DFT results

At the HSE06 level, scheelite-type CaMoO4 in I41/a shows a calculated lowest direct bandgap of 4.85 eV and a calculated band gap including spin-orbit coupling of 4.85 eV. Measurements on it find a band gap of 4.76 eV (single crystal, optical absorption edge).